Calculated properties

We ran RPA@r2SCAN on GaZn2W [No. 123] and found that its E_f is 0.16 eV/atom.
We ran r²SCAN on HfTi2Fe [Immm] and found that its E_f is -0.07 eV/atom.
We ran r²SCAN on SnCoSi [No. 11] and found that its E_f is -0.05 eV/atom.
When HfK2H6 [No. 189] is calculated with TM, the E_f is -0.42 eV/atom.
We ran GGA-PBEsol on Al3AgCu2S6 [No. 5] and found that its E_f is -0.79 eV/atom.
We ran r²SCAN on SnAgBaNaS4 [No. 82] and found that its E_f is -1.18 eV/atom.
We ran PET-OMat-S (machine-learned potential) on Al2InNAs2 [No. 156] and found that its E_f is -0.33 eV/atom.
When GaAl2Ge [R3m] is calculated with PET-OMat-S (machine-learned potential), the E_f is 0.10 eV/atom.
We ran PET-OMat-S (machine-learned potential) on Sr3STe2 [No. 164] and found that its E_f is -1.85 eV/atom.
We ran r²SCAN on In2Ag3Ge [No. 191] and found that its E_f is 0.17 eV/atom.
We ran PET-OMAD-S (machine-learned potential) on In2CdSiAs4 [No. 121] and found that its E_f is -0.14 eV/atom.
When TiCo3Zn2 [P4/mmm] is calculated with RPA@r2SCAN (remark: doubtful: it includes the strain energy of another functional's geometry), the E_f is -0.13 eV/atom.
We ran LDA on Bi2RbCsF8 [No. 5] and found that its E_f is -2.65 eV/atom.
When NbAlPb2O6 [No. 123] is calculated with r²SCAN, the E_f is -2.34 eV/atom.
We ran MACE-MPA-0 (machine-learned potential) on Zr2Hf2O [No. 123] and found that its E_f is -1.14 eV/atom.
We ran PET-OMAD-S (machine-learned potential) on In2GaBP4 [No. 38] and found that its E_f is -0.08 eV/atom.
In experiments on Mg4Nb2O9 (P-3c1), the formation enthalpy is -4424 kJ/mol, or -3.057 eV/atom (powder, DSC heat of reaction of MgO with Nb2O5). When Mg4Nb2O9 [P63/m] is calculated with r2SCAN+D3(BJ), the E_f is -2.97 eV/atom.
When Hg2Zn2Se3Te [No. 156] is calculated with HSE, the E_f is -0.52 eV/atom.
We ran LAK on ScSr2O4 [No. 139] and found that its E_f is -3.06 eV/atom.
We ran MACE-MPA-0 (machine-learned potential) on TaTi3O [No. 221] and found that its E_f is -1.05 eV/atom.
When VSnSe2Te2 [No. 156] is calculated with rVV10, the E_f is -0.19 eV/atom.
We ran GGA-PBEsol on GaB2NAs2 [No. 156] and found that its E_f is -0.21 eV/atom.
When Zr3Se2S [No. 155] is calculated with LDA, the E_f is -1.63 eV/atom.
When NbNi2Mg [P4/mmm] is calculated with OFR2, the E_f is -0.13 eV/atom.
When ZnLiCsO2 [No. 119] is calculated with GGA-PBEsol, the E_f is -1.57 eV/atom.
When TiMo3Se2Te6 [P3m1] is calculated with mBEEF (remark: doubtful: it includes the strain energy of another functional's geometry), the E_f is -0.45 eV/atom.
When HgZn3Sr4As4 [No. 1] is calculated with MACE-MPA-0 (machine-learned potential), the E_f is -0.72 eV/atom.
We ran r2SCAN-L on In6N2P2SbAs [P1] (remark: doubtful: it includes the strain energy of another functional's geometry) and found that its E_f is -0.11 eV/atom.
We ran SevenNet-0 (machine-learned potential) on NiLaAs [No. 109] and found that its E_f is -1.09 eV/atom.
When La2OS2 [No. 72] is calculated with r2SCAN+D3(BJ)-ATM, the E_f is -3.05 eV/atom.
We ran PET-MAD-S 1.6 (machine-learned potential) on Zn3AuSc3Si2 [No. 189] and found that its E_f is -0.72 eV/atom.
We ran vdW-DF-cx on Ir2Mg2P [No. 127] (remark: doubtful: it includes the strain energy of another functional's geometry) and found that its E_f is -0.39 eV/atom.